DFT results

- Mg2GeSi2O8 [C2/m], (001) slab, 15.2 Å film: r2SCAN surface formation energy 1.72 J/m^2
- In2TeSe [Cm], sheet, 1 layer: r2SCAN+D3(BJ) harmonic average of the effective mass of holes over crystal directions 0.846 m_0
- Al4PAsSb2 [Amm2]: HSE06 average volume per atom 25.3 Å³/atom
- Fe2Rh4Pt3 [C2/m]: HSE06 (remark: not the ground state; doubtful) average volume per atom 14.2 Å³/atom
- Ni5Al [P-62m], (10-10) slab, 14.9 Å film: HISS computed E_gap 0.00 eV
- Sc2ZrO [P63/mmc], (11-20) slab, 7.9 Å film: PBEsol surface formation energy 1.56 J/m^2
- Ta5Fe [P4/mmm], (101) slab, 6.0 Å film: r2SCAN+rVV10 work function φ 3.83 eV
- BiInO3 [R3c]: HSE06 computed E_gap 4.37 eV
- Sr3Ca5LuAs6 [P31m], middle pair: PET-OMat-S+D3(BJ) (machine-learned potential) energy of the pair relative to the two isolated defects 0.583 eV
- HgZnSSe [Cm], Te on the S site (next to 1 Hg and 3 Zn), 1 in 9: r2SCAN substitution energy 0.36 eV
- GdVO4 [I41/amd]: PBEsol computed largest spacing between adjacent energy levels near the Fermi level 2.921 eV, computed energy separation between the highest filled and lowest empty states 2.921 eV
- Nb4Pt [Fmmm], (100) slab, 5.2 Å film: r2SCAN average nearest-neighbour interatomic distance 2.650 Å, film thickness measured between the outermost atomic centers 3.711 Å, shortest interatomic distance 2.609 Å
- AgZrPO5 [C2/c], Ge on the P site, 1 in 4: PBEsol computed largest spacing between adjacent energy levels near the Fermi level 2.700 eV, computed energy separation between the highest filled and lowest empty states 0.000 eV
- Hf2CoAl8 [Cmmm], Pb on the Al site (site 1 of 3), 1 in 24: HSE06 N(E) within ~0.4 eV of E_F 0.300 states/eV per atom
- Fe2Pd8Pt [C2/m]: PBEsol magnetization M 0.83 μB/atom
- PdRhSe3 [R-3], (10-10) slab, 7.3 Å film: N12 (remark: doubtful: it includes the strain energy of another functional's geometry) surface formation energy 0.53 J/m^2
- Cu2ZnGeTe4 [I-4], B on the Zn site, 1 in 5: HSE06 (remark: doubtful: it includes the strain energy of another functional's geometry) substitution energy 2.79 eV
- V8Ir [I4/mmm]: PET-OMAD-S (machine-learned potential) heat of formation -0.23 eV atom⁻¹
- Ni2AuInSb [P3m1], neutral Ni interstitial, 45-atom cell, from the pure elements: PBEsol formation energy 0.06 eV
- Ba2In5Al3 [C222], Sn on the Al site (5-fold site), 1 in 9: r2SCAN+SOC N(E) within ~0.4 eV of E_F 0.279 states/eV per atom
- Cu2SiS3 [Cmc21], (110) slab, 16.3 Å film: HSE06 computed direct gap E_g,dir 2.856 eV [observed: bulk Cu2SiS3 (Cc): band gap 2.56 eV (powder)]
- Co4Ni5 [I4/mmm], (001) slab, 5.2 Å film: PBEsol magnetization M 1.19 μB/atom
- Ca4Cu3AgTe4F4 [I-42m]: PBEsol+D3 (remark: doubtful: it includes the strain energy of another functional's geometry) energy relative to the composition-weighted average of CaCuTeF and CaAgTeF in their P4/nmm forms -1.493 meV atom⁻¹
- MgCoGe [P4/nmm], (100) slab, 17.3 Å film: HISS work function φ 4.22 eV
- NbW4Mo [P3m1]: PBEsol frequency of the lowest Γ-point optical mode (negative values denote imaginary frequencies) 153.5 cm-1
- okayamalite (Ca2B2SiO7), Y on the Ca site, 1 in 8: r2SCAN+D3(BJ) computed largest spacing between adjacent energy levels near the Fermi level 5.739 eV, computed energy separation between the highest filled and lowest empty states 0.506 eV
- Ag3Cu7 [R-3m]: EAM (force field) bulk modulus 113 GPa
- Ca2NiSi3 [P-62m]: SOGGA N(E) within ~0.4 eV of E_F 0.364 states/eV per atom
- Mg4Pd9AuP4 [Cmmm], middle pair: optPBE-vdW (remark: doubtful: it includes the strain energy of another functional's geometry) energy of the pair relative to the two isolated defects -0.010 eV
- Ca5ZnO6 [C2/m]: r2SCAN+D4 computed largest spacing between adjacent energy levels near the Fermi level 4.233 eV, computed energy separation between the highest filled and lowest empty states 4.233 eV
- CaIrO3 [P6322], Pt on the Ir site, 1 in 6: AM05 (remark: doubtful: it includes the strain energy of another functional's geometry) substitution energy 0.66 eV
- α-UO3 [P-3m1], (10-10) surface, 16.3 Å film: PBEsol+U (remark: doubtful: it includes the strain energy of another functional's geometry) surface formation energy 0.64 J/m^2